DFT results

| formula | symmetry | system | method | average volume per atom [Å³ per atom] | expt. |
|---|---|---|---|---|---|
| FeCo2B | Pnma | - | r²SCAN | 9.5 | - |
| lanthanum lutetium oxide | Pnma | - | GGA-PBEsol | 14.4 | - |
| AgCuIn | I4/mmm | - | PBEsol+D3(BJ) | 16.7 | - |
| Sc4CoNi3Ga8 | Cm | - | GGA-PBEsol | 15.0 | - |
| Mg2SnSiN4 | I-4 | -2% [001] uniaxial strain | GGA-PBEsol | 12.2 | - |
| MgMnRhPt | F-43m | - | MACE-MPA-0 (machine-learned potential) | 14.9 | - |
| C4N5Se3 | P-1 | P = 4.5 GPa | r2SCAN+D4 | 12.5 | - |
| Cu2ZnGeS3Te | P1 | P = 4 GPa | PET-OMat-S+D3(BJ) (machine-learned potential) | 19.1 | - |
| Pt7Ge | Fm-3m | - | WC | 15.1 | - |
| C10H4N4S4 | P21/c | - | LDA | 11.4 | volume = 13.06 Å³/atom (291 K, diffraction) |
| Ga3Sb2 | R-3m | - | HSE | 22.9 | - |
| Al2CrTeO8 | Cmmm | - | r²SCAN | 9.6 | - |
| Ba2MnTeO6 | P4/mmm | P4/mmm-ordered, unlike-pair fraction 33% | SevenNet-l3i5 (machine-learned potential) | 14.5 | Ba2MnTeO6 (Fm-3m): volume = 13.91 Å³/atom (diffraction) |
| CsZnCdBO3Cl2 | R3 | P = 1 GPa | GGA-PBEsol | 23.4 | - |
| La5ZnPb3 | P63/mcm | -1.6% equibiaxial strain in (0001) | GGA-PBEsol | 30.1 | - |
| TaW3S8 | Imm2 | P = 3 GPa | GFN1-xTB (tight binding) | 15.8 | - |